Simulation summary

DFT (LDA) run on PbS (space group Cmcm) finished: V/N = 24 Å³ per atom [experiment: PbS (Fm-3m): volume 26.06 Å³/atom (250 K, diffraction)]
DFT (PBE) run on GaBP2 (space group P-4m2, No. 115) finished: V/N = 16 Å³ per atom
DFT (LDA) run on GaZn2CuSe4 (space group R3m, No. 160), (0001) plane strained biaxially by -1% finished: V/N = 22 Å³ per atom
DFT (r2SCAN) run on GeSiO4 (space group P21/c, No. 14), uniaxial strain ∥ [001]: +1.5% finished: V/N = 9 Å³ per atom
MACE-MPA-0 (machine-learned potential) run on Ge7C (space group Amm2, No. 38) finished: V/N = 20 Å³ per atom
PET-OMat-S (machine-learned potential) run on CrNaO2 (space group C2/m, No. 12) (remark: doubtful: this method may have relaxed the cell to another structure than the given one) finished: V/N = 11 Å³ per atom
PET-OMat-S (machine-learned potential) run on GaAgTe2 (space group Pmn21, No. 31) finished: V/N = 32 Å³ per atom [experiment: GaAgTe2 (I-42d): volume 29.51 Å³/atom (diffraction)]
DFT (LDA) run on CaMg2AsBi (space group P3m1) finished: V/N = 25 Å³ per atom
PET-OMat-S (machine-learned potential) run on HfTiW2Si4 (space group Pmm2) finished: V/N = 16 Å³ per atom
PET-OMAD-S (machine-learned potential) run on HgBe3S2Se2 (space group Pmm2), -1% biaxial strain in the (010) plane finished: V/N = 18 Å³ per atom
rigid-ion Morse (force field) run on tetragonal TiSrO3 (space group I4/mcm, No. 140), uniaxial strain ∥ [001]: +1.5% (remark: doubtful) finished: V/N = 12 Å³ per atom [experiment: unstrained TiSrO3 (I4/mcm): volume 11.84 Å³/atom (diffraction)]
rev-vdW-DF2 run on Pt4S3Se4Te (space group Pm, No. 6), (001) plane strained biaxially by -1% finished: V/N = 21 Å³ per atom
DFT (LDA) run on AlV2O4 (space group Fd-3m, No. 227) finished: V/N = 9 Å³ per atom [experiment: volume 9.82 Å³/atom (diffraction)]
PBE+D3(BJ) run on TiHfI8 (space group P2, No. 3), uniaxial strain ∥ [010]: -1% finished: V/N = 38 Å³ per atom
DFT (PBE) run on NbScO4 (space group Cmmm, No. 65), uniaxial strain ∥ [100]: -0.75% finished: V/N = 12 Å³ per atom
PET-OMat-S (machine-learned potential) run on Hg2SnSeTe2 (space group P-3m1, No. 164) finished: V/N = 29 Å³ per atom
PET-OMat-S+D3(BJ) (machine-learned potential) run on t-Se finished: V/N = 25 Å³ per atom [experiment: volume 27.26 Å³/atom (diffraction)]
DFT (PBE) run on ScInZn3O6 (space group R3m, No. 160) finished: V/N = 13 Å³ per atom
MACE-MPA-0 (machine-learned potential) run on Ga3AlAsSb3 (space group P3m1), +1% biaxial strain in the (10-10) plane finished: V/N = 29 Å³ per atom
DFT (PBEsol) run on AlGaZnO4 (space group Imma, No. 74), (100) plane strained biaxially by +4.5% finished: V/N = 11 Å³ per atom
PBE+U run on K2Cr2Al2O7 (space group P-3m1) finished: V/N = 20 Å³ per atom
DFT (PBE) run on Mn2STe (space group P-6m2, No. 187) finished: V/N = 20 Å³ per atom
DFT (PBEsol) run on Cs2SiP2 (space group Ibam), -1.5% uniaxial strain along [010] finished: V/N = 32 Å³ per atom [experiment: unstrained Cs2SiP2 (Ibam): volume 32.66 Å³/atom (diffraction)]
PBE+D3(BJ) run on NbAsI (space group P3m1, No. 156) finished: V/N = 23 Å³ per atom
PET-OMat-S (machine-learned potential) run on InCuSe2 (space group R3m, No. 160), uniaxial strain ∥ [11-20]: +2% finished: V/N = 25 Å³ per atom [experiment: unstrained InCuSe2 (I-42d): volume 24.29 Å³/atom (diffraction)]
r2SCAN+D3(BJ)-ATM run on HfSr2GeO6 (space group Fm-3m, No. 225) finished: V/N = 12 Å³ per atom
DFT (PBEsol) run on GaAl2NAs2 (space group P3m1, No. 156) finished: V/N = 19 Å³ per atom
rigid-ion Morse (force field) run on TiZrCa2O6 (space group P4mm, No. 99) finished: V/N = 13 Å³ per atom
DFT (PBE) run on fluorite-type IrO2 finished: V/N = 10 Å³ per atom [experiment: IrO2 (P42/mnm): volume 10.68 Å³/atom (diffraction)]
DFT (PBEsol) run on TaErO4 (space group I-4m2, No. 119) finished: V/N = 14 Å³ per atom [experiment: TaErO4 (P2/c): volume 12.17 Å³/atom (diffraction)]
DFT (PBE) run on Al2GaInN4 (space group Cm, No. 8) finished: V/N = 12 Å³ per atom
MACE-MPA-0 (machine-learned potential) run on cubic perovskite KZnF3 (space group Pm-3m), -0.8% uniaxial strain along [001] finished: V/N = 14 Å³ per atom [experiment: unstrained KZnF3 (Pm-3m): volume 13.29 Å³/atom (diffraction)]